First-principles data

| compound | symmetry | functional | ΔH_f [eV atom⁻¹] | experimental value |
|---|---|---|---|---|
| LaGa2 | P6/mmm | MACE-MPA-0 (machine-learned potential) | -0.72 | formation enthalpy = -207.6 kJ/mol (298 K, direct synthesis calorimetry) |
| CaAl2Si2-type As2BaCd2 | - | PET-OMAD-S (machine-learned potential) | -0.62 | - |